Simulation summary

1. Cu$_2$InAlO$_4$ (P$\bar{3}$m1), Si incorporated on the Al sublattice, 1/4 substitution: GGA-PBE energy of substitution 2.99 eV
2. ilmenite-type NiTiO$_3$, (0001)-oriented surface, 18.4 Å thick: GGA-PBE ionization potential (IP) 6.89 eV
3. CSi$_3$ (P3m1), neutral vacant Si site (next to 3 C), 36-atom host supercell, C-rich regime: PET-OMat-S (machine-learned potential) E$_f$ 0.15 eV
4. HfZr$_2$Se$_6$ (P$\bar{3}$1m), two-dimensional crystal, 1-layer slab: PBE0@PBE theoretical band gap E$_g$ 1.90 eV
5. Cd$_2$Zn$_5$O$_7$ (R3m), neutral vacant Zn site (site 3 of 5), 42-atom supercell, referenced to the pure elements: r²SCAN (remark: doubtful: it includes the strain energy of another functional's geometry) E$_f$ 5.90 eV
6. Zr$_3$Al, slab cut parallel to the (111) plane, ~8 Å thick, outermost Al replaced by Cd: GGA-PBE theoretical band gap E$_g$ 0.00 eV
7. Cs2SnBr2I4 (I4/mmm), (101) surface, 6.8 Å film: GGA-PBE surface energy 0.04 J m⁻²
8. C49 HfSi$_2$, Zr incorporated on the Hf sublattice, 10% Zr doping: DFT-LDA near-Fermi-level density of states (DOS, window half-width ≈ 0.4 eV) 0.246 states/eV per atom
9. open-framework Si (Si24), neutral single vacancy (site 3 of 3), 60-atom supercell: GGA-PBE theoretical widest DOS gap near the Fermi level E$_F$ 0.441 eV, theoretical HOMO-LUMO energy gap ΔE$_{HL}$ 0.441 eV [observed: undoped Si (Cmcm): band gap 1.29 eV (powder, optical absorption edge)]
10. CoAuSi$_2$ (Pmc2$_1$): SevenNet-0 (machine-learned potential) formation energy per atom -0.31 eV/atom
11. α-Sc: r²SCAN a 3.332 angstrom, unit-cell parameter c 5.198 angstrom, ρ 2.988 g/cm³, mean NN distance 3.233 angstrom, smallest interatomic separation 3.233 angstrom [observed: a = 3.309, c = 5.268 Å (hcp), density 2.99 g/cm³ (hexagonal, 298 K)]
12. SrZn$_2$Sb$_2$ (P$\bar{3}$m1), neutral vacant Sr site, 30-atom supercell, referenced to the pure elements: MACE-MPA-0 (machine-learned potential) E$_f$ 2.90 eV